DFT results

[DFT (PBEsol)] InGaTe2 (P4/mmm): incompressibility = 52 GPa
[SevenNet-0 (machine-learned potential)] orthorhombic CuLiPt (Imma): incompressibility = 110 GPa
[MACE-MPA-0 (machine-learned potential)] tetragonal AlC2MgNi6 (P4/mmm): incompressibility = 176 GPa
[r2SCAN meta-GGA] hexagonal ordered Si0.5Ge0.5 (P63/mmc): incompressibility = 81 GPa
[PET-MAD-S 1.6 (machine-learned potential)] TaNbC2 (P-6m2): incompressibility = 245 GPa
[r2SCAN meta-GGA] orthorhombic GaTh (Cmcm), with the lattice vectors of ThAl: incompressibility = 68 GPa
[PET-OMAD-S (machine-learned potential)] ZrN (Fm-3m), at 9 GPa: incompressibility = 280 GPa [lab value: ZrN (Fm-3m) at ambient pressure: bulk modulus 216 GPa (single crystal, from measured single-crystal elastic constants)]
[DFT (PBEsol)] orthorhombic BeCd2HgSe4 (Pmm2): incompressibility = 56 GPa
[DFT (PBE)] tetragonal AuNi2Sn (P4/mmm): incompressibility = 147 GPa
[DFT-LDA] α-tantalum: incompressibility = 220 GPa [lab value: bulk modulus 200 GPa (298 K, isothermal)]
[PET-OMat-S (machine-learned potential)] rhombohedral GdPt2Sn2Y (R3m): incompressibility = 87 GPa
[PET-OMat-S (machine-learned potential)] monoclinic Cd4Co3 (C2/m): incompressibility = 82 GPa
[MACE-MPA-0 (machine-learned potential)] HgCdSTe (P3m1): incompressibility = 39 GPa
[DFT (PBEsol)] rhombohedral magnesium metagermanate (R32): incompressibility = 185 GPa [lab value: MgGeO3 (ilmenite, R-3): bulk modulus 195 GPa (diamond-anvil powder XRD)]
[r2SCAN meta-GGA] antifluorite magnesium germanide: incompressibility = 57 GPa [lab value: bulk modulus 54.6 GPa (single crystal, from measured single-crystal elastic constants)]
[DFT (PBEsol)] YScInN3 (Imm2): incompressibility = 182 GPa